Simulation summary

formula	space group	system	method	remark	result	lab value
TaO2I	Cmcm	free-standing 2D crystal, 1 layer thick	SCAN	-	computed smallest direct gap 1.378 eV	-
CuAgSrGe2	I-4m2	neutral Ag_i, 25-atom supercell, referenced to the pure elements	DFT (r2SCAN)	-	formation energy 1.65 eV	-
ScTaCo2Bi2	Pmn21	-	DFT (r2SCAN)	-	volume 18.9 Å³ per atom	-
MgVO3	Cmcm	-	DFT (LDA)	-	computed band gap 0.52 eV	-
TaRh	P4/nmm	neutral Rh vacancy, 32-atom cell, Rh-rich	DFT (r2SCAN)	-	formation energy 1.95 eV	-
W4NbS10	Cm	-	DFT (r2SCAN)	-	density of states within about 0.4 eV of the Fermi level 0.222 states/eV per atom	-
Nb2W2S7Te	P3m1	Sb substituting for Nb (3-fold site), 25% Sb	HSE06+D3(BJ)	-	density of states within about 0.4 eV of the Fermi level 0.281 states/eV per atom	-
Ni2Co3Fe2	-	film, in (100) orientation,, thickness ≈ 8 Å, indices referred to the ordered cell	HSEsol	-	work function 3.93 eV	-
CoCNO2H5Cl2	C2/c	-	rVV10	-	largest spin moment on one atom 2.511 μB	-
MnCuCs2I2Cl4	Fmmm	-	hybrid DFT (HSE06)	doubtful: it includes the strain energy of another functional's geometry	energy of mixing from Cs2CuMnCl6 and Cs2CuMnI6 in the I4/mmm structure -5.025 meV/atom	-
RhCo	P4mm	(110) surface, 3.7 Å film	DFT (r2SCAN)	doubtful	work function 4.71 eV	-
wurtzite lithium bromide	-	(10-10) facet, d_slab = 10.7 Å	PET-OMAD-S (machine-learned potential)	-	surface energy 0.18 J/m²	-
ordered Sn0.25Si0.75	P-4m2	neutral Sn_Si (site 3 of 5), 24-atom supercell, Sn-rich conditions	DFT (LDA)	doubtful: it includes the strain energy of another functional's geometry	formation energy 0.20 eV	-
Ga6Y	P4/nbm	-	DFT (r2SCAN)	-	lattice constant a 5.925 Å; lattice constant c 7.514 Å	a = 5.947, c = 7.549 Å (diffraction)
SiGe	P21/m	neutral Si vacancy (next to 2 Ge and 2 Si), 48-atom cell	GFN1-xTB (tight binding)	-	computed gap between filled and empty levels 0.000 eV	-
Zr3CoGe2	Pnma	(001) surface, 15.6 Å film	HSE12	-	computed band gap 0.00 eV	-
CdZnGeO4	Cm	neutral Ge vacancy (6-fold site), 28-atom cell	r2SCAN+rVV10	-	computed gap between filled and empty levels 0.000 eV	-
Al2CuSc3	-	film, in (101) orientation,, film thickness ~12 Å, {310}-oriented with respect to the parent cubic axes, Ga in place of the outermost Al	HSEsol	-	work function 3.69 eV	-
InPt2Np2	P4/mbm	(100) facet, d_slab = 11.4 Å	MACE-MPA-0 (machine-learned potential)	-	surface energy 1.33 J/m²	-
Ti2Ga	I4/mmm	-	hybrid DFT (HSE06)	-	density of states within about 0.4 eV of the Fermi level 0.422 states/eV per atom	-
Cu2Co5	Immm	(100) facet, d_slab = 4.9 Å	DFT (r2SCAN)	-	work function 4.40 eV	-
NiRuGeSi	P21	(001) facet, d_slab = 13.9 Å	DFT (r2SCAN)	-	density of states within about 0.2 eV of the Fermi level 0.336 states/eV per atom	-
SrAg2GaSn	Imm2	neutral Sr vacancy, 25-atom cell	HISS	-	density of states within about 0.4 eV of the Fermi level 0.309 states/eV per atom	-
Ni2Au2In	C2/c	Sn substituting for In, 1 in 6	WC	-	density of states within about 0.4 eV of the Fermi level 0.666 states/eV per atom	-